DFT results

When beta-Ga2Se3 (Cc) (-1.5% biaxial strain in the (100) plane) is calculated with GGA-PBE, the maximum first-shell Se–neighbour separation r_max is 2.509 angstrom and the ε⊥ (normal to the (100) plane) is 0.554 %. When MgHgSeTe (P3m1) is calculated with SevenNet-0 (machine-learned potential) (remark: without LO-TO splitting), the highest optical phonon frequency at Γ is 262 cm^-1. We ran PET-OMAD-S (machine-learned potential) on the molybdenum ruthenium nitride Mo7RuN8 (P-3m1) (-0.5% biaxial strain in the (0001) plane) and found that its E_strain is 0.886 meV/atom and its average of the two in-plane principal stresses (tension taken as positive) is -2.913 GPa. When SbTiO3 (P4mm) is calculated with GGA-PBEsol, the D(E) averaged from about 0.2 eV below to about 0.2 eV above EF is 0.354 states/eV per atom, the spin polarisation near the Fermi level is 56.64 % and the highest spin moment of any atom is 0.473 Bohr magnetons. When hafnium orthosilicate (Cmmm) (+2.4% biaxial strain in the (001) plane) is calculated with GGA-PBE, the E_strain is 14.94 meV/atom and the average of the two in-plane principal stresses (tension taken as positive) is 9.336 GPa. When rock-salt tin(II) selenide (+2% biaxial strain in the (001) plane, other dimensions held) is calculated with GGA-PBE, the computed bandgap is 0.0 eV. When unstrained SnSe (orthorhombic (GeS-type, Pnma)) is measured, the band gap is 0.99 eV (single crystal, 20 K, x-polarised optical absorption). When Lu3TaO7 (C2221) is calculated with GGA-PBEsol, the heat of formation is -3.4 eV atom⁻¹. When GaAlAsSb (P3m1) (-2% biaxial strain in the (0001) plane) is calculated with PBE+D3(BJ), the average volume per atom is 25 Å3/atom. When MnGeSeTe (R3m) is calculated with GGA-PBE (remark: not the ground state), the highest spin moment of any atom is 4.774 Bohr magnetons. We ran MACE-MPA-0 (machine-learned potential) on Cd2Zn3SeTe4 (R3m) (-0.8% uniaxial strain along [1-100]) and found that its average volume per atom is 31 Å3/atom. When a 2D sheet of tantalum molybdenum telluride TaMoTe4 is calculated with GGA-PBE, the average nearest-neighbor distance is 2.759 angstrom, the geometric thickness (center to center of the outermost atoms) is 3.785 angstrom, the unit-cell parameter a is 3.613 angstrom, the b is 6.251 angstrom and the mean distance d_avg of the 3 nearest atoms from the Te site is 2.779 angstrom. When intermetallic KEuPd5Zn5 (Cmm2) is calculated with PET-OMat-S (machine-learned potential), the average volume per atom is 19 Å3/atom. We ran B3LYP on skippenite (Bi2Se2Te) (R-3m) (+1.6% uniaxial strain along [11-20]) and found that its computed bandgap is 1.3 eV. When unstrained Bi2Se2Te (alloy, R-3m) is measured, the band gap is 0.25 eV (ARPES at 10-80 K). We ran GGA-PBEsol on intermetallic CoTiNiAl (Pmmm) and found that its lowest ω_opt(Γ) (< 0 if imaginary) is 110.3 cm^-1. When the yttrium antimonide Y5Sb3 (P63/mcm) (+2% uniaxial strain along [1-100]) is calculated with GGA-PBEsol, the D(E) averaged from about 0.4 eV below to about 0.4 eV above EF is 0.770 states/eV per atom, the E_strain is 3.595 meV/atom and the σ (uniaxial, tension positive) is 2.135 GPa. When Hf4ZrCN4 (R3m) (+2% biaxial strain in the (0001) plane) is calculated with LDA, the D(E) averaged from about 0.2 eV below to about 0.2 eV above EF is 0.312 states/eV per atom.